aluminum yttrium oxide (AlYO3) (P3m1) (pressurized to 2 GPa) was studied in PET-OMAD-S+D3(BJ) (machine-learned potential), where its atomic volume equals 11.2 Å3/atom. When AlYO3 (P63/mmc) at ambient pressure is measured, the volume is 12.34 Å³/atom (diffraction).

Within LDA, Cd2PI (R3m) (-1.5% biaxial strain in (0001), no Poisson relaxation) is found to have a wavenumber of the lowest-lying optical phonon at the Brillouin zone centre (negative if imaginary) of 29.23 1/cm.

Sc2AlN3 (Immm) was studied in GLLB-SC, where its computed Eg^dir equals 3.030 eV.

Within PBEsol, titanium tungsten nitride (TiWN2) (R-3m) is found to have an electronic density of states near the Fermi level (within about 0.2 eV) of 0.520 states/eV per atom.

Within PBEsol, CSiO4 (P-3m1) is found to have an atomic volume of 13.7 Å3/atom.

palladium platinum germanide (PdPtGe) (Pm) was studied in PBE, where its unit cell dimension a equals 6.742 Å, its lattice constant b equals 3.536 Å, its unit-cell edge length c equals 6.781 Å, its mass density equals 13.27 g/cm^3, its average nearest-neighbor distance ⟨dNN⟩ equals 2.539 Å and its lattice angle β of the conventional cell equals 119.7 deg.

HfO2 (P42/nmc) (+2% biaxial strain in the (001) plane, other dimensions held) was studied in PBEsol, where its direction-averaged optical dielectric constant equals 5.001, its long-wavelength refractive index n∞ averaged over polarisation directions equals 2.236 and its signed birefringence (nε − nω) equals -0.156. In the lab, unstrained HfO2 (phase not stated) shows an electronic permittivity of 4 (from refractive index squared) and a refractive index of 1.95 (infrared).

Zn2SSe (P-4m2) (+3% equibiaxial strain in (001)) was studied in LAK, where its atomic volume equals 22.5 Å3/atom.

beta-AlGaO3 (C2/m) (+2.4% equibiaxial strain in (010)) was studied in PBE, where its wavenumber of the lowest-lying optical phonon at the Brillouin zone centre (negative if imaginary) equals 117.9 1/cm.

Within LAK, AlGaNAs (P3m1) (-1% equibiaxial strain in (0001)) (remark: doubtful: it includes the strain energy of another functional's geometry) is found to have a strain-induced change in total energy of 7.977 meV per atom.

Within PW91, NiZnSn2 (P-3m1) is found to have an electronic density of states near the Fermi level (within about 0.2 eV) of 0.386 states/eV per atom and an average Fermi velocity of 8.867 10⁵ m/s.

Within PBEsol, titanium tantalum germanide (TiTaGe2) (Pmm2) (-2% equibiaxial strain in (100)) (remark: doubtful) is found to have a strain-induced change in total energy of 7.568 meV per atom.